In the lab, TiO2 (I41/amd) shows a volume of 12.01 Å³/atom (diffraction). Buckingham (force field) gives anatase (titanium(IV) oxide) a mean atomic volume of 11 A^3/atom.

DFT (PBEsol) predicts that Ga₆Ni₅Mn [No. 71] (biaxial ε∥ = +2%, (001) plane) (remark: not the ground state) has a mean atomic volume of 12 A^3/atom.

rVV10 gives ZrTi₂Se₂Te₄ [No. 156] (biaxial ε∥ = -1.6%, (0001) plane) a mean atomic volume of 28 A^3/atom.

optB86b-vdW gives OsCrTa₂ [No. 123] a mean atomic volume of 15 A^3/atom.

PET-OMAD-S (machine-learned potential) gives InGeP [No. 186] a mean atomic volume of 21 A^3/atom.

DFT (PBEsol) gives Ga₃B₃As₄Bi₂ [No. 156] a mean atomic volume of 21 A^3/atom.

r2SCAN meta-GGA gives PdCoSi4 [R-3m] a mean atomic volume of 14 A^3/atom.

HSE06 hybrid DFT predicts that LiRb₂AsF₆ [No. 225] ([001] axis strained uniaxially by -1.2%) has a mean atomic volume of 15 A^3/atom.

DFT (PBEsol) predicts that BiSn₂SbSe₅ [No. 36] has a mean atomic volume of 28 A^3/atom.

r2SCAN meta-GGA gives NbZr₂Hf₂N₅ [No. 166] a mean atomic volume of 12 A^3/atom.

DFT (PBEsol) predicts that CaFeAgSi2 [I-4m2] (remark: not the ground state) has a mean atomic volume of 17 A^3/atom.

MACE-MPA-0 (machine-learned potential) gives IrCo₇Ti₈ [No. 139] (P = 8 GPa) a mean atomic volume of 13 A^3/atom.

r2SCAN meta-GGA gives silver tetracyanoborate [No. 215] (biaxial ε∥ = -0.8%, (001) plane) a mean atomic volume of 19 A^3/atom.

In the lab, TlSe (I4/mcm) shows a volume of 28.02 Å³/atom (diffraction). MACE-MPA-0 (machine-learned potential) predicts that tetragonal TlSe [I4/mcm] has a mean atomic volume of 31 A^3/atom.

BLYP predicts that Zn₂LaSrSi₂ [No. 164] (biaxial ε∥ = +0.75%, (0001) plane) has a mean atomic volume of 25 A^3/atom.

Measurements on Ni (Fm-3m) find a volume of 10.94 Å³/atom (diffraction). DFT (PBEsol) predicts that face-centered cubic nickel has a mean atomic volume of 10 A^3/atom.

r2SCAN meta-GGA predicts that NiPtZr₂Si₄ [No. 36] has a mean atomic volume of 16 A^3/atom.

DFT-LDA gives GaRh₂U₂ [No. 127] (remark: doubtful) a mean atomic volume of 18 A^3/atom.

r2SCAN meta-GGA predicts that PbTl₂Br₄ [No. 12] ([100] axis strained uniaxially by -2.4%) has a mean atomic volume of 36 A^3/atom.

As measured, VN (Fm-3m) at ambient pressure has a volume of 8.79 Å³/atom (diffraction). r2SCAN meta-GGA predicts that rock-salt vanadium(III) nitride (P = 8 GPa) has a mean atomic volume of 8 A^3/atom.

DFT (PBEsol) gives Mo₅Ni [No. 65] a mean atomic volume of 15 A^3/atom.

When ZrSi2 (Cmcm) is measured, the volume is 16.79 Å³/atom (diffraction). rev-vdW-DF2 gives C49 zirconium disilicide a mean atomic volume of 17 A^3/atom.

DFT (PBEsol) predicts that AlRhNbLi [No. 216] has a mean atomic volume of 14 A^3/atom.

rev-vdW-DF2 predicts that Sn₃Zr₂Se₁₀ [No. 12] ([010] axis strained uniaxially by +0.8%) has a mean atomic volume of 26 A^3/atom.

DFT (PBEsol) predicts that GaPdF₆ [No. 2] has a mean atomic volume of 12 A^3/atom.

DFT (PBEsol) predicts that ordered Cd₀.₅Hg₀.₅Se₀.₇₅S₀.₂₅ [No. 6] has a mean atomic volume of 28 A^3/atom.

WC predicts that AuFe [No. 166] (spin-restricted) has a mean atomic volume of 14 A^3/atom.

r2SCAN meta-GGA predicts that Al₈Fe₄U [No. 139] (remark: doubtful: the cell isn't fully relaxed) has a mean atomic volume of 15 A^3/atom.

r2SCAN meta-GGA predicts that AuYOS [No. 67] (biaxial ε∥ = -1%, (001) plane) has a mean atomic volume of 17 A^3/atom.

CHGNet 0.3.0 (machine-learned potential) gives Cr2Ru [Fd-3m] a mean atomic volume of 12 A^3/atom.

DFT (PBEsol) predicts that Ti2Fe [I4/mmm] has a mean atomic volume of 14 A^3/atom.

rev-vdW-DF2 predicts that CrP2Se6 [R3] (+1.5% biaxial strain in the (0001) plane) has a mean atomic volume of 25 A^3/atom.